Formula	Symmetry	System	Method	Remark	Average volume per atom [Å3/atom]	measured
ErMnIr₄	F4̄3m	-	r2SCAN meta-GGA	not the ground state	16.9	-
TiNbMoCu	F4̄3m	(001) in-plane biaxial strain of +0.5%	PET-MAD-S 1.6 (machine-learned potential)	-	15.4	-
Mg2ZnO3	P3m1	-	DFT-LDA	-	11.6	-
SrCl4	P-1	-	r2SCAN meta-GGA	-	29.6	-
PdNi2Al	P4/mmm	-	PET-OMat-S (machine-learned potential)	-	12.5	-
Pb6CdTe7	I4/mmm	-	DFT (PBEsol)	-	32.6	-
CdHg2Zn2Se5	R3m	+2.4% biaxial strain in the (0001) plane	PET-OMAD-S (machine-learned potential)	-	26.8	-
SnPbScI₇	Cm	-	PET-OMAD-S (machine-learned potential)	-	37.8	-
Sr₂IrH₅	I4mm	ε_[001] = +3.6%, uniaxial	DFT-LDA	-	13.3	-
hexagonal WC	P-6m2	+0.8% uniaxial strain along [0001]	DFT (PBEsol)	-	10.4	unstrained WC (P-6m2): volume 10.38 Å³/atom (300 K, diffraction)
NiCu3Ag2	P-3m1	+1% uniaxial strain along [0001]	DFT (PBEsol)	-	13.1	-
MgNi2Al	P4/mmm	+0.75% uniaxial strain along [110]	r2SCAN+rVV10	-	12.7	-
zinc cyanamide (ZnCN₂)	I4̄2d	-	vdW-DF2	-	14.1	volume 13.16 Å³/atom (293 K, diffraction)
Ir₄P₄Te₃S	R3	(0001) in-plane biaxial strain of +3%	MACE-MPA-0 (machine-learned potential)	-	18.8	-
Au₅Sn	C2/m	-	PET-OMAD-S (machine-learned potential)	-	17.9	Au5Sn (R32): volume 17.88 Å³/atom (diffraction)
lanthanum scandate (LaScO₃)	R3̄	-	r2SCAN+D3(BJ)	-	14.2	LaScO3 (Pnma): volume 13.31 Å³/atom (diffraction)